Calculated properties

* Au₃CsTe₂ (P3̄m1): HSE06@PBE calculated lowest direct band-gap energy E_dir 2.951 eV
* KLuS₂ (R3̄m): DFT-r2SCAN calculated lowest direct band-gap energy E_dir 3.530 eV
* magnesite (MgCO3) (R-3c): DFT-PBE calculated lowest direct band-gap energy E_dir 5.670 eV
* ordered Sn₀.₂₅Si₀.₇₅ (P4̄m2), -1.6% strain applied along the [100] axis: PW91 (remark: doubtful: the gap is so narrow that the bands may be crossed or inverted) calculated lowest direct band-gap energy E_dir 0.362 eV
* Al₃As₂P (I4̄m2): DFT-r2SCAN calculated lowest direct band-gap energy E_dir 2.187 eV
* CrSi2 (P6422): DFT-PBEsol calculated lowest direct band-gap energy E_dir 0.527 eV; vs lab value: smallest direct gap = 0.67 eV (optical absorption)
* wurtzite CdTe (P63mc): DFT (LDA) calculated lowest direct band-gap energy E_dir 0.688 eV; vs lab value: CdTe (wurtzite, P63mc): band gap = 1.53 eV (nanostructure, micro-photoluminescence)
* ilmenite MgO₃Ti, at the lattice parameters of MgGeO₃: DFT (LDA) calculated lowest direct band-gap energy E_dir 3.655 eV; vs lab value: unstrained MgO3Ti (R-3): band gap = 3.7 eV (298 K)
* rutile GeO₂: DFT-PBEsol calculated lowest direct band-gap energy E_dir 1.560 eV; vs lab value: band gap = 4.68 eV (rutile)
* AlB₃N₄ (P4̄m2), -1.5% isotropic strain within the (100) plane: DFT-PBEsol calculated lowest direct band-gap energy E_dir 3.116 eV
* ordered Cd₀.₅Zn₀.₅S (P3m1): GW (G0W0@PBE) calculated lowest direct band-gap energy E_dir 2.420 eV
* 3C-SiC (F-43m): HSE06@PBE calculated lowest direct band-gap energy E_dir 5.771 eV; vs lab value: smallest direct gap = 6.0 eV (cubic, 300 K)
* ordered Ga₀.₅Al₀.₅N (P4/mmm), +1.5% strain applied along the [110] axis: r2SCAN+rVV10 calculated lowest direct band-gap energy E_dir 2.641 eV
* 2H-AgInO₂: GW (G0W0@PBE) calculated lowest direct band-gap energy E_dir 2.218 eV; vs lab value: AgInO2 (3-layer polytype, R-3m): smallest direct gap = 3.0 eV (powder, diffuse reflectance)
* chalcopyrite AgAlSe₂: HSE06@PBE calculated lowest direct band-gap energy E_dir 2.201 eV; vs lab value: band gap = 2.7 eV (powder, diffuse reflectance)
* 2H-AgGaO₂ (P6₃/mmc): HSE03 calculated lowest direct band-gap energy E_dir 3.220 eV; vs lab value: AgGaO2 (β, Pna21): band gap = 2.1 eV